Simulation summary

PET-OMat-S (machine-learned potential) gives CdZnSeTe [R3m] (biaxial ε$_{∥}$ = -1.2%, (10$\bar{1}$0) plane) a V/N of 29.3 Å3/atom.
PW91 gives ZrGeTiSiSe8 [I-4m2] (at 10 GPa) a V/N of 23.9 Å3/atom.
DFT-PBEsol gives I2O5 [P21/c] (+3% biaxial strain in the (010) plane) a V/N of 15.7 Å3/atom.
MACE-MPA-0 (machine-learned potential) gives Cu$_{2}$AgSn [Fm$\bar{3}$m] a V/N of 16.1 Å3/atom.
PET-MAD-S 1.6 (machine-learned potential) predicts that WReO$_{6}$ [P4/mmm] (under an applied pressure of 2.5 GPa) has a V/N of 13.3 Å3/atom.
PET-OMAD-S (machine-learned potential) predicts that TaNb$_{2}$AsO$_{10}$ [Pm] (uniaxial [010] strain of -3%) has a V/N of 13.2 Å3/atom.
PET-OMat-S (machine-learned potential) predicts that CaMnFeP2 [I-4m2] (+2% biaxial strain in the (001) plane) has a V/N of 15.1 Å3/atom.
MACE-MPA-0 (machine-learned potential) predicts that WMo$_{3}$N$_{4}$ [P2/m] has a V/N of 9.9 Å3/atom.
DFT-PBE predicts that TiSi$_{2}$C$_{3}$ [I$\bar{4}$m2] (biaxial ε$_{∥}$ = -1%, (001) plane) has a V/N of 11.3 Å3/atom.
MS2 gives SiSn [Ama2] a V/N of 26.9 Å3/atom.
PET-OMat-S (machine-learned potential) gives YCoGa$_{5}$ [P4/mmm] a V/N of 17.5 Å3/atom.
PET-OMat-S (machine-learned potential) gives Ge2Pb5C5 [P3m1] (at 1 GPa) a V/N of 19.3 Å3/atom.
DFT-r2SCAN gives IrWO$_{5}$ [Amm2] (biaxial ε$_{∥}$ = -0.8%, (001) plane) a V/N of 13.0 Å3/atom.
PET-MAD-S 1.6 (machine-learned potential) predicts that Nb4CN3 [P3m1] (-2.25% biaxial strain in the (0001) plane) has a V/N of 13.3 Å3/atom.
DFT (LDA) gives fluorite-type CoSi$_{2}$ a V/N of 12.3 Å3/atom. Measurements on it find a volume of 12.87 Å³/atom (diffraction).
MACE-MPA-0 (machine-learned potential) gives In$_{2}$Al$_{3}$BN$_{6}$ [P3m1] a V/N of 11.5 Å3/atom.